PbI2 [Pmmn]
functional: HSE06
calculated band gap: 2.59 eV
experiment: PbI2 (hexagonal, P-3m1): band gap 2.32 eV (298 K)

Zr2RhCu [Fm-3m]
functional: r²SCAN
calculated band gap: 0.00 eV

CaMg2OsH8 [P-3m1]
functional: HSE06
calculated band gap: 4.07 eV

LiPdAgSb [F-43m, No. 216]
functional: r²SCAN
calculated band gap: 0.00 eV

K4Po3 [P63/mmc]
functional: HSE06
calculated band gap: 1.36 eV

ScRhO3 [R3c], start: r²SCAN
functional: GW (G₀W₀@r²SCAN)
calculated band gap: 2.44 eV

ScI3 [P6_3/mcm, No. 193]
functional: HSE06
calculated band gap: 2.09 eV

Zn7Se5Br4 [I-4m2, No. 119]
functional: HSE06
calculated band gap: 2.85 eV

Cs3NbO4 [I-42m, No. 121]
functional: HSE06
calculated band gap: 4.87 eV

GaICl4 [C2]
functional: HSE06
calculated band gap: 3.07 eV

KBiP2S6 [P21]
functional: r²SCAN+rVV10
calculated band gap: 2.52 eV
experiment: optical gap 2.3 eV (give or take 0.1, at room temperature, by diffuse reflectance, on a powder)

CsCaI3 [Cmcm, No. 63]
functional: r²SCAN+rVV10
calculated band gap: 3.86 eV

Pb5I2F8 [R3m, No. 160]
functional: HSE06
calculated band gap: 3.72 eV

Na2Cr2O7 [C2/m, No. 12]
functional: r²SCAN
calculated band gap: 2.75 eV

Cs3BSb2 [P2_1/c, No. 14]
functional: HSE06
calculated band gap: 2.03 eV

NaSrP [Pnma, No. 62]
functional: DD-r²SCANH with spin-orbit coupling
calculated band gap: 2.62 eV

CsCaICl2 [Cmcm, No. 63]
functional: DD-RSH-CAM with spin-orbit coupling
calculated band gap: 6.33 eV

ScAl3O6 [Cm, No. 8]
functional: HSE06
calculated band gap: 6.13 eV

LiGa(CN)4 [P-43m]
functional: HSE06
calculated band gap: 7.88 eV

Rb2Mo3O10 [Pnma, No. 62]
functional: HSE06
calculated band gap: 4.32 eV

CuAt [F-43m]
functional: HSE06
calculated band gap: 1.35 eV

GdP5 [P2_1/m, No. 11]
functional: r²SCAN
calculated band gap: 0.26 eV

Na2MgSiS4 [Pc, No. 7]
functional: DD-r²SCANH
calculated band gap: 5.68 eV

SnAsBr [P-3m1, No. 164]
functional: DD-r²SCANH with spin-orbit coupling
calculated band gap: 1.61 eV